Computed values

EAM (force field) gives Fe2Pt3Ni2 (Cm) (biaxially strained by -2% in the (010) plane) a cell volume per atom of 12 Å3/atom.
hybrid DFT (HSE06) predicts that HfVW2O10 (Cm) has a maximum site-projected spin moment of 0.955 Bohr magnetons.
DFT (r2SCAN) gives CaFeSb2 (P4/nmm) (pressure: 1 GPa) a cell volume per atom of 24 Å3/atom.
r2SCAN+D4+SOC predicts that Xe (Fmmm) has a ΔE vs. FCC of 20.40 meV per atom.
SevenNet-0 (machine-learned potential) predicts that Ba2Mn3O5 (Immm) has a lowest zone-center optical phonon frequency (negative if imaginary) of 52.42 cm-1.
DFT (LDA) gives Ba4PbBr10 (I4/m) (remark: doubtful) a reciprocal of the direction-averaged inverse hole effective mass of 1.003 mₑ.
DFT-PBEsol gives Hg2Zn3S2Te3 (R3m) (-3% uniaxial strain along [1-100]) a cell volume per atom of 27 Å3/atom.
PET-OMat-S (machine-learned potential) gives ZrTa2Fe3 (P4/mmm) a lowest zone-center optical phonon frequency (negative if imaginary) of 67.11 cm-1.
MACE-MPA-0 (machine-learned potential) gives Sr2MnGa2O6 (R-3m) (pressure: 5 GPa) a cell volume per atom of 14 Å3/atom.
r2SCAN+D3(BJ) predicts that wurtzite InP (P63mc) (+0.75% shear strain between [0001] and [1-100]) has an average electron effective mass of 0.08 mₑ. As measured, InP (P63mc) has an electron mass of 0.078 m_e (nanostructure, along c, magneto-photoluminescence up to 29 T).
r2SCAN+D3(BJ) gives C4H8N3O4As (P1) (pressure: 1 GPa) (remark: doubtful) an average electron effective mass of 4.33 mₑ.
DFT-PBEsol gives Fe2IrCo2NiGa2 (P-4m2) a lowest zone-center optical phonon frequency (negative if imaginary) of 118.7 cm-1.
DFT (r2SCAN) predicts that TaNb3Pt8 (Immm) has a DOS near EF (about ±0.4 eV) of 0.407 states/eV per atom.
Hartree-Fock predicts that InGa3AsSb3 (Amm2) (at the lattice parameters of InAl3AsSb3) (remark: doubtful) has an optical absorption threshold at 10 per micron of 6.325 eV, a reflectance at 589 nm of 17.91 %, an optical constant n at 589 nm of 2.468, an extinction coefficient k at 589 nm of 0.000, an optical constant n at 193 nm of 3.549 and an extinction coefficient k at 193 nm of 0.239.
r2SCAN+rVV10 predicts that MnFePtNi5 (Amm2) has a total magnetic moment per atom of 1.4 μ_B/atom.
BEEF-vdW gives VMn3Te8 (R-3m) (remark: doubtful: it includes the strain energy of another functional's geometry) an E_form of -0.2 eV atom⁻¹.
PET-OMAD-S+D3(BJ) (machine-learned potential) gives C20H10N2 (P-1) (pressure: 4.5 GPa) a lowest zone-center optical phonon frequency (negative if imaginary) of 62.35 cm-1.
PET-OMat-S (machine-learned potential) gives LaFe2Ge (P6_3/mmc) a GH of 33.84 GPa, a Hill Young's modulus EH of 90.28 GPa, an elastic stiffness c11 of 185.8 GPa, an elastic stiffness c12 of 84.71 GPa, an elastic stiffness c13 of 44.32 GPa and an elastic stiffness c33 of 126.0 GPa.
PET-OMat-S (machine-learned potential) predicts that TaCo2Al5 (I4/mmm) has a lowest zone-center optical phonon frequency (negative if imaginary) of 127.5 cm-1.
GFN1-xTB (tight binding) gives In4AlP5 (I-4m2) (remark: without LO-TO splitting) an ω_max(Γ) of 366 cm-1.
BLYP gives Ta5Hf4Ni (P4/mmm) a DOS near EF (about ±0.2 eV) of 1.222 states/eV per atom.
DFT-PBEsol gives Ca4Cu8SnGeAs6 (I-42m) a DOS near EF (about ±0.4 eV) of 0.269 states/eV per atom.
DFT (r2SCAN) predicts that MoIrCo3Ni3 (P-4m2) has a calculated E_gap of 0.0 eV.
DFT-PBEsol predicts that Mg2HgSSe2 (Cmc2_1) (at the lattice parameters of Cd2HgSSe2) has a reciprocal of the direction-averaged inverse hole effective mass of 0.402 mₑ.